DFT results

crystal, symmetry, system, experiment, theory, volume per atom [Å³/atom]
Ag3LiGe2O6, P21, -, -, DFT-PBEsol, 13.3
ordered Ca0.25Ba0.75, Fm-3m, -, -, PET-OMAD-S (machine-learned potential), 52.9
La2B3C, Imm2, -, -, DFT-HSE06, 12.8
Ta2NbHfGe2, Cmcm, P = 2.5 GPa, -, DFT-r2SCAN, 17.5
Al3GaN2P2, P3m1, +3% biaxial strain parallel to (0001), -, DFT-r2SCAN, 16.0
ScZrRuCo, P4mm, +2.4% biaxial strain in the (100) plane, -, DFT-r2SCAN, 16.8
TlKCl4, I41/a, -, volume 30.33 Å³/atom (diffraction), DFT-r2SCAN, 30.8
Cd2Sc, P6/mmm, -, -, DFT-r2SCAN, 21.6
ordered Sn0.125Si0.875, Cm, -, -, DFT-PBEsol, 21.6
SnAg2CuAu2, R3m, -, -, DFT-r2SCAN, 20.5
CoFeTiSi, F-43m, -, -, DFT-r2SCAN, 11.5
PtCoRuV, P-1, -, -, DFT-HSE06, 12.7
beta-TeO3, -, -, volume 11.27 Å³/atom (diffraction), TM, 11.4
Ga2Zn2Ba2Sr, R-3m, -, -, DFT-r2SCAN, 34.0
CaRuPtSi2, I-4m2, -, -, DFT (LDA), 16.3
SnAgMg6, P4/mmm, -, -, HSE03, 21.5